DFT results

Calculations on KAgRbIrH$_6$ (F$\bar{4}$3m) with r2SCAN yield a calculated VBM–CBM gap of 2.88 eV. Calculations on Ga$_3$Al$_2$N$_3$As$_2$ (R3m) with HSE06 yield a mean density of states in a window of roughly ±0.2 eV centred on E$_F$ of 0.083 states/eV per atom. Calculations on titanium(III) sulfide (C2/m) with r2SCAN yield a formation enthalpy of -1.63 eV per atom. With r2SCAN, we obtain for ordered LaAl$_{0.5}$Ga$_{0.5}$ (Amm2) a crystal density of 5.388 g/cm3, an average nearest-neighbor distance ⟨d$_{NN}$⟩ of 2.950 Å, a lattice constant a of 4.284 Å, a lattice constant b of 4.644 Å, a unit-cell edge length c of 11.60 Å and an average of the 2 shortest interatomic distances from the Ga site of 2.624 Å. Calculations on ordered ZnSe$_{0.5}$S$_{0.25}$Te$_{0.25}$ (Pm) with Stillinger-Weber (force field) yield a G$_{VRH}$ of 34.33 GPa, a modulus of elasticity (Hill average) of 90.08 GPa, a max. Γ phonon freq. (computed cell) of 415.5 cm⁻¹, a ν$_H$ of 0.312, an aggregate compressional wave velocity V$_P$ of 4.964 km/s and a shear sound speed (polycrystalline) of 2.595 km/s. With r2SCAN, we obtain for InMgF$_3$ (Pm$\bar{3}$m) an average volume per atom of 13.4 Å3/atom. Calculations on Fe$_2$Zn$_2$Ge (P$\bar{3}$m1) with LDA yield a net magnetization of 0.70 Bohr magnetons per atom. Calculations on RbBeSb (P-6m2) (on the lattice of KBeSb) with AM05 yield a calculated VBM–CBM gap of 0.77 eV. Calculations on Zn$_3$Al (R$\bar{3}$m) (constrained to the Au$_3$Al lattice) with mBEEF (remark: doubtful) yield a mean density of states in a window of roughly ±0.2 eV centred on E$_F$ of 0.325 states/eV per atom and an average electron speed at the Fermi level of 10.94 10⁵ m/s. Calculations on wurtzite ZnTe (P63mc) with HSE06 yield a calculated VBM–CBM gap of 2.27 eV. Experiment gives ZnTe (P63mc) a band gap of 2.3 eV (nanostructure, micro-photoluminescence of single nanowires at room temperature). Calculations on ordered Cd$_{0.6}$Zn$_{0.4}$S$_{0.8}$Se$_{0.2}$ (R3m) with PBEsol yield an elastic stiffness coefficient c$_{13}$ of 44.54 GPa, an elastic stiffness coefficient c$_{33}$ of 117.0 GPa, an elastic stiffness coefficient c$_{44}$ of 16.83 GPa, a ν$_H$ of 0.353, an aggregate compressional wave velocity V$_P$ of 4.320 km/s and a shear sound speed (polycrystalline) of 2.058 km/s. With PET-OMat-S (machine-learned potential), we obtain for ordered Ga$_{0.5}$Al$_{0.5}$P$_{0.25}$Sb$_{0.75}$ (Fmm2) an average volume per atom of 27.5 Å3/atom. With PBEsol, we obtain for WNbMo4 (P-3m1) a bulk modulus K of 270 GPa. With LDA, we obtain for YScO$_2$H$_2$ (P$\bar{4}$m2) a harmonic average of the effective mass of holes over crystal directions of 1.690 m₀. Calculations on MgCdZnTe$_3$ (P1) with DD-r2SCANH yield a calculated smallest direct gap of 2.823 eV. Calculations on TlHgFCl2 (P21/m) with LDA (remark: doubtful: it includes the strain energy of another functional's geometry) yield a formation enthalpy of -1.18 eV per atom. With r2SCAN, we obtain for ScInAl2N4 (C2/m) (at 4 GPa) a largest N–ligand distance in the first coordination shell of 2.258 Å and a relative volume variation of -1.660 %. With LDA, we obtain for rock salt zinc oxide (Fm$\bar{3}$m) (+1% [001] uniaxial strain, lateral dimensions fixed) an elastic strain energy of 0.796 meV per atom and a σ$_{uniaxial}$ (tensile > 0) of 2.676 GPa. With r2SCAN+D3(BJ), we obtain for Ba$_2$CdSbO$_6$ (Fm$\bar{3}$m) a mean density of states in a window of roughly ±0.2 eV centred on E$_F$ of 0.917 states/eV per atom. With PBEsol, we obtain for MgIn$_2$GeN$_4$ (I$\bar{4}$2m) a Debye temperature from elastic constants of 465.6 K. Calculations on YScZnNi (F$\bar{4}$3m) with PBEsol yield a lowest q = 0 optical phonon frequency ν$_{opt}$ (minus sign if imaginary) of 62.55 cm⁻¹. Calculations on KLiCdO2 (P3m1) with r2SCAN+D4 yield a calculated VBM–CBM gap of 1.74 eV. Calculations on LaGaSeS (Pm) with PBEsol yield a static dielectric constant of 21.8. Calculations on Cr$_3$N (P6$_3$22) with HSE06 (remark: without LO-TO splitting) yield a highest optical phonon frequency at Γ of 674 cm⁻¹.